DFT results

Calculations on Cu$_4$Si (space group Imma, no. 74) with DFT-r2SCAN yield a volume per atom of 11.7 A^3/atom.

Calculations on FeIr$_2$Rh (space group I-4m2, no. 119) with DFT-r2SCAN yield a volume per atom of 13.6 A^3/atom.

Calculations on Ac$_3$LaNa$_4$Te$_8$ (space group R-3m, no. 166) with r2SCAN+rVV10 yield a volume per atom of 35.8 A^3/atom.

Calculations on F$_6$KReTl (space group P-31c, no. 163) with DFT-r2SCAN yield a volume per atom of 18.8 A^3/atom.

With DFT-r2SCAN, we obtain for GeSiON2 (space group P21) a volume per atom of 12.8 A^3/atom.

With DFT-r2SCAN, we obtain for PuRhP (space group P63/mmc) a volume per atom of 18.6 A^3/atom.

Calculations on C$_8$H$_{18}$N$_3$OP (space group P-1, no. 2) with r2SCAN+rVV10 yield a volume per atom of 8.5 A^3/atom.

With r2SCAN+U+rVV10, we obtain for NaCu2RuCl8 (space group P-1) a volume per atom of 22.1 A^3/atom.

With DFT-r2SCAN, we obtain for IrMoTaZr (space group F-43m, no. 216) a volume per atom of 17.0 A^3/atom.

Calculations on PdCu2Ag (space group Cmmm) with DFT-r2SCAN yield a volume per atom of 13.8 A^3/atom.

With r2SCAN+U, we obtain for RbPb2PuCl8 (space group P-1) a volume per atom of 33.6 A^3/atom.

With DFT-r2SCAN, we obtain for Hf2FeAu (space group P4/mmm) a volume per atom of 17.7 A^3/atom.

Calculations on HfCuGa2 (space group Cmcm) with DFT-r2SCAN yield a volume per atom of 15.6 A^3/atom.

With r2SCAN+rVV10, we obtain for Ac$_3$PuRb$_4$Te$_8$ (space group R-3m, no. 166) a volume per atom of 41.9 A^3/atom.

Calculations on Ag$_2$Br$_6$U (space group R-3, no. 148) with r2SCAN+U yield a volume per atom of 31.7 A^3/atom.

When V3Ir (Pm-3n) is measured, the volume is 13.70 Å³/atom (diffraction). With DFT-r2SCAN, we obtain for A15 V3Ir (space group Pm-3n) a volume per atom of 13.4 A^3/atom.